Calculated properties

K₄Sc₃GaO₈ in R-3m, #166 was studied in r²SCAN shifted to the HSE06 gap, where its refractive index in the long-wavelength limit equals 1.86, its optical permittivity ε_opt equals 3.45, its n at 589 nm equals 1.89, its long-wavelength refractive-index anisotropy equals 0.083, its Δn(589 nm) equals 0.091 and its Vd equals 40.
When CdAs2 (I4122) is measured, the electron mass is 0.58 m_e (in the basal plane, cyclotron resonance) and the electron mass is 0.15 m_e (along c, cyclotron resonance). cadmium diarsenide (CdAs₂) in Pna2₁, #33 was studied in r²SCAN+rVV10, where its electron m* (∥ b) equals 0.23 mₑ, its electron mass parallel to the c-axis equals 0.25 mₑ and its electron effective mass along the a axis equals 0.31 mₑ.
Within DFT-r2SCAN, La₁₂Ru₂Pt₅ in C2/m, #12 is found to have a La 5d orbital occupancy per atom of 2.1, a centroid of the occupied La 5d PDOS (EF = 0) of -2.03 eV, a La 4f orbital occupancy per atom of 0.2, a centroid of the occupied La 4f PDOS (EF = 0) of -2.22 eV, a Ru 4d orbital occupancy per atom of 7.4 and a centroid of the occupied Ru 4d PDOS (EF = 0) of -2.24 eV.
AgUI₆ in P-31m, #162 was studied in r²SCAN+rVV10, where its average electron effective mass equals 3.70 mₑ.
Within DFT-r2SCAN, Ba₂Ni₂Sn₂N in C2/m, #12 is found to have a Drude plasma frequency of 3.07 eV, an RMS Fermi velocity of 4.53 ×10⁵ m/s, a ρ0 × λ of 24.6 ×10⁻¹⁶ Ω m², a minimum unscreened plasma frequency of 1.78 eV, a Drude plasma energy (maximum over directions) of 3.74 eV and a ρ × λ (best axis) of 17.5 ×10⁻¹⁶ Ω m².
When PdSn2 (I41/acd) is measured, the Debye temperature is 172.2 K (tetragonal, calorimetric, low-temperature heat capacity). Within DFT-r2SCAN, α-PdSn₂ (remark: metallic, and in good metals electrons carry most of the heat) is found to have a B/G of 3.03, a longitudinal sound velocity of 3.90 km/s, a shear wave velocity of 1.87 km/s, a mean sound velocity vm of 2.10 km/s, a T_Debye of 224 K and a theoretical minimum κL of 0.54 W m⁻¹ K⁻¹.
Ba₂IrAuGe in P4/nmm, #129 was studied in DFT-r2SCAN, where its Bader volume averaged over Ba sites equals 31.4 Å³, its Bader volume averaged over Ir sites equals 22.6 Å³, its Bader volume averaged over Au sites equals 44.7 Å³ and its Bader volume averaged over Ge sites equals 25.5 Å³.
Within DFT-r2SCAN, La₄Ge₂Bi in I-42d, #122 is found to have a Drude plasma frequency of 1.45 eV, an RMS Fermi velocity of 1.91 ×10⁵ m/s, a ρ0 × λ of 49.8 ×10⁻¹⁶ Ω m², a minimum unscreened plasma frequency of 1.23 eV, a Drude plasma energy (maximum over directions) of 1.81 eV and a ρ × λ (best axis) of 32.7 ×10⁻¹⁶ Ω m².
Fr₂VBr₆ in I4/mmm, #139 was studied in r²SCAN+U+rVV10, where its electron effective mass in the ab plane equals 1.7 mₑ and its electron mass parallel to the c-axis equals 4.0 mₑ.
Within DFT-HSE06, AgMo3O4(PO4)3 in P-1 is found to have a calculated electronic band gap of 2.18 eV.
TiSnSe4 in P2/m was studied in r²SCAN+rVV10, where its cell volume per atom equals 24.7 Å^3/atom.
Within DFT-r2SCAN, CaIr₂Ge₄ in Pnma, #62 is found to have a D(EF) of 0.28 per eV per atom.